- rhombohedral Mg2FeTaO6 (R3, rhombohedral), temp. 300 K: r2SCAN+U κL 7.8 W/m-K, phonon thermal conductivity of the isotopically pure crystal 7.8 W/m-K, κph with boundary scattering for 100 nm grains 4.3 W/m-K, lattice thermal diffusivity 2.6 mm²/s, CV/V 2.93 MJ/(m³ K), heat-capacity-weighted anharmonic phonon linewidth as a percentage of frequency 1.7
- monoclinic Ca4SeS3 (P2/c, monoclinic), temp. 300 K: r²SCAN lattice thermal conductivity κL in the a direction 9.2 W/m-K, κL,b 8.8 W/m-K, κL along c 9.5 W/m-K
- monoclinic HoMoO4Cl (C2/m, monoclinic), temp. 300 K: r²SCAN κL 1.9 W/m-K, phonon thermal conductivity of the isotopically pure crystal 2.0 W/m-K, κph with boundary scattering for 100 nm grains 1.7 W/m-K, lattice thermal diffusivity 1.0 mm²/s, CV/V 1.92 MJ/(m³ K), heat-capacity-weighted anharmonic phonon linewidth as a percentage of frequency 4.6
- CdInPSe (R3m), at 600 K: r2SCAN+rVV10 κL 4.0 W/m-K, phonon thermal conductivity of the isotopically pure crystal 4.0 W/m-K, κph with boundary scattering for 100 nm grains 2.4 W/m-K, lattice thermal diffusivity 2.6 mm²/s, CV/V 1.52 MJ/(m³ K), heat-capacity-weighted anharmonic phonon linewidth as a percentage of frequency 3.7
- tetragonal Pt4SeS3 (P-4m2, tetragonal), temp. 600 K: r²SCAN lattice thermal conductivity κL in the a direction 22 W/m-K, κL,b 22 W/m-K, κL along c 16 W/m-K
- chalcopyrite CdGeAs2, temp. 300 K: r2SCAN+rVV10 lattice thermal conductivity κL in the a direction 6.7 W/m-K, κL,b 6.7 W/m-K, κL along c 6.8 W/m-K; vs measured: thermal conductivity 4.18 W/(m K) (single crystal, in the basal plane), thermal conductivity 4.8 W/(m K)
- PbCl2-type ThS2, temp. 300 K: r²SCAN κL 2.6 W/m-K, phonon thermal conductivity of the isotopically pure crystal 2.6 W/m-K, κph with boundary scattering for 100 nm grains 1.9 W/m-K, lattice thermal diffusivity 1.5 mm²/s, CV/V 1.69 MJ/(m³ K), heat-capacity-weighted anharmonic phonon linewidth as a percentage of frequency 2.2
- rhombohedral ZnMnTi2O6 (R3, rhombohedral), temp. 600 K: r2SCAN+U lattice thermal conductivity κL in the a direction 3.4 W/m-K, κL,b 3.4 W/m-K, κL along c 2.6 W/m-K
- HfNiSn half-Heusler, temp. 300 K: r²SCAN κL 19 W/m-K, phonon thermal conductivity of the isotopically pure crystal 20 W/m-K, κph with boundary scattering for 100 nm grains 9.9 W/m-K, lattice thermal diffusivity 9.1 mm²/s, CV/V 2.09 MJ/(m³ K), heat-capacity-weighted anharmonic phonon linewidth as a percentage of frequency 0.54; vs measured: thermal conductivity 6.7 W/(m K) (300 K)
- Ti2FePtSb2 (I-42d), at 600 K: r²SCAN lattice thermal conductivity κL in the a direction 5.0 W/m-K, κL,b 5.0 W/m-K, κL along c 4.7 W/m-K
- monoclinic BiAuO2 (P2_1/m, monoclinic), temp. 600 K: r2SCAN+rVV10 κL 2.4 W/m-K, phonon thermal conductivity of the isotopically pure crystal 2.4 W/m-K, κph with boundary scattering for 100 nm grains 1.9 W/m-K, lattice thermal diffusivity 1.1 mm²/s, CV/V 2.32 MJ/(m³ K), heat-capacity-weighted anharmonic phonon linewidth as a percentage of frequency 6.4
- orthorhombic MgFe2O4 (Cmcm, orthorhombic), temp. 300 K: r2SCAN+U lattice thermal conductivity κL in the a direction 5.9 W/m-K, κL,b 4.5 W/m-K, κL along c 4.5 W/m-K